Calculated properties

| crystal | symmetry | system | theory | remark | result | measured |
|---|---|---|---|---|---|---|
| Ti$_{6}$In$_{2}$N | P$\bar{3}$m1, No. 164 | - | PET-OMat-S (machine-learned potential) | - | lowest Γ-point phonon frequency excluding acoustic modes (imaginary reported as negative) 98.76 1/cm | - |
| beta-molybdenum disilicide | - | point defect Cd$_\text{Si}$, 1 in 18 | DFT (r2SCAN) | - | length of lattice vector a 4.653 angstrom; lattice constant c 6.562 angstrom; mean dopant-site bond length (CN = 10) 2.702 angstrom; ΔV$_{atom}$/V$_{atom}$ 2.544 % | - |
| L12 TiIr$_{3}$ | Pm$\bar{3}$m, No. 221 | - | DFT (PBEsol) | - | length of lattice vector a 3.833 angstrom | a = 3.845 Å (diffraction) |
| NiAl$_{5}$ | I4/mcm, No. 140 | point defect Sn$_\text{Al}$ (10-fold site), 1 in 40 | DFT (r2SCAN) | - | energy of substitution 1.25 eV | - |
| Mn$_{2}$Ga$_{3}$ | P4/m, No. 83 | point defect Pb$_\text{Ga}$ (next to 8 Ga and 4 Mn), 1 in 18 | PET-OMat-S (machine-learned potential) | - | energy of substitution 2.07 eV | - |
| Cs$_{2}$Cd$_{2}$AsBi | P4mm, No. 99 | neutral point defect Cs$_\text{i}$, 24-atom cell, from the pure elements | SG4 | doubtful: it includes the strain energy of another functional's geometry | formation energy E$_{f}$ 1.39 eV | - |
| Sr$_{2}$Ga$_{6}$Al$_{7}$Si | P1, No. 1 | middle pair | hybrid DFT (HSE06) | - | near-Fermi-level density of states (DOS, window half-width ≈ 0.4 eV) 0.225 states/eV per atom | - |
| Cs$_{2}$GeSeTe (010) surface | P2$_{1}$/m, No. 11 | 8.8 Å film | MGGAC | - | computed direct band gap 1.624 eV | - |
| Sc$_{2}$SiGeO$_{7}$ | Imma, No. 74 | - | rigid-ion Morse (force field) | doubtful: the cell and its end members may not have kept one structure | energy of mixing ΔE$_{mix}$ (reference states: Sc$_{2}$Si$_{2}$O$_{7}$ and Sc$_{2}$Ge$_{2}$O$_{7}$, both in space group Fd$\bar{3}$m) -2.871 meV per atom | - |
| In$_{2}$Al$_{3}$GaTe$_{5}$Se | Cm, No. 8 | - | DFT-LDA | - | orientationally averaged effective hole mass (harmonic average) 0.450 mₑ | - |
| Hf4ZrS8Te2 | P3m1 | neutral S vacancy (site 4 of 8), 45-atom cell, from the pure elements | HSE06+D3(BJ) | doubtful: it includes the strain energy of another functional's geometry | formation energy E$_{f}$ 4.93 eV | - |
| Pt$_{5}$S$_{5}$Se$_{3}$Te$_{2}$ | P3m1, No. 156 | point defect I$_\text{Se}$ (site 1 of 3), 1 in 9 | r²SCAN+D3(BJ) | - | length of lattice vector a 3.714 angstrom; lattice constant c 25.83 angstrom; mean dopant-site bond length (CN = 3) 2.755 angstrom; ΔV$_{atom}$/V$_{atom}$ 1.565 % | - |
| Mg$_{2}$Zr$_{2}$Zn | - | slab model of the (001) surface, about 10 Å thick (on the ordered crystal's own axes) | HISS+SOC | - | computed E$_{gap}$ 0.00 eV | - |
| La$_{5}$CuBi$_{3}$ | P6$_{3}$/mcm, No. 193 | point defect Hf$_\text{La}$ (8-fold site), 1 in 20 | optB88-vdW | - | near-Fermi-level density of states (DOS, window half-width ≈ 0.4 eV) 0.954 states/eV per atom | - |
| Pd4Ge4SeS3 | P1 | - | PET-OMat-S (machine-learned potential) | - | polycrystalline transverse sound velocity 2.668 km/s; Debye characteristic temperature from elastic data 338.4 K | - |
| gallium telluride | R$\bar{3}$m, No. 166 | freestanding sheet, 2 layers | DFT-LDA | - | electron affinity χ 4.31 eV | - |